{"formula": "Pb₂Hg₃SeTe₄", "sg": "Imm2, orthorhombic", "case": "sheared by +1.2% between the [001] and [100] axes", "xc": "hybrid DFT (HSE06)", "calculated minimum direct energy gap [eV]": 1.222}
{"formula": "Fe2RuNi2", "sg": "R-3m", "xc": "DFT-PBEsol", "ρ_calc [g/cc]": 9.658, "avg. NN distance rNN [Å]": 2.471, "lattice constant a [Å]": 2.539, "lattice parameter c [Å]": 30.50, "average distance from the Ru site to its 12 nearest neighbors [Å]": 2.556}
{"formula": "hexagonal InGaO₃", "xc": "DFT-PBEsol", "remark": "without LO-TO splitting", "top zone-centre optical mode [cm-1]": 648}
{"formula": "HfSnSe4", "sg": "I-4", "xc": "DFT-PBE", "ρ_calc [g/cc]": 4.899, "avg. NN distance rNN [Å]": 2.544, "lattice constant a [Å]": 6.221, "lattice parameter c [Å]": 10.74, "average distance from the Se site to its 2 nearest neighbors [Å]": 2.558}
{"formula": "TaWTe₄", "sg": "P-6m2, hexagonal", "case": "-3% equibiaxial strain in (0001)", "xc": "rev-vdW-DF2", "calculated band gap Eg [eV]": 0.0}
{"formula": "germanium difluoride", "sg": "Pnma, orthorhombic", "case": "+1.5% equibiaxial strain in (001)", "xc": "DFT (LDA)", "remark": "doubtful", "directionally averaged hole effective mass (harmonic mean) [m_e]": 5.715}
{"formula": "titanium orthosilicate", "sg": "Pmc2₁, orthorhombic", "xc": "DFT (LDA)", "remark": "doubtful", "electron band mass [m_e]": 2.19}
{"formula": "SiSe2", "sg": "Ibam", "case": "+1.5% biaxial strain in the (100) plane", "experimental value": "unstrained SiSe2 (bulk chain structure of edge-sharing tetrahedra, Ibam): highest zone-centre phonon 515 cm⁻¹ (Raman)", "xc": "PBE+D3(BJ)", "remark": "without LO-TO splitting", "top zone-centre optical mode [cm-1]": 487}
{"formula": "ScAgTe₂", "sg": "R3m, rhombohedral", "xc": "DFT (LDA)", "remark": "doubtful: it includes the strain energy of another functional's geometry", "E_form [eV per atom]": -0.8}
{"formula": "barium dititanate", "sg": "C2, monoclinic", "case": "-3.6% equibiaxial strain in (100)", "xc": "DFT (r2SCAN)", "electron band mass [m_e]": 0.99}
{"formula": "CuAu-I GaAlAs₂", "xc": "DFT-PBE", "directionally averaged hole effective mass (harmonic mean) [m_e]": 0.135}
{"formula": "GaScN₂", "sg": "R3m, rhombohedral", "xc": "DFT-PBE", "mean atomic volume [Å³/atom]": 13}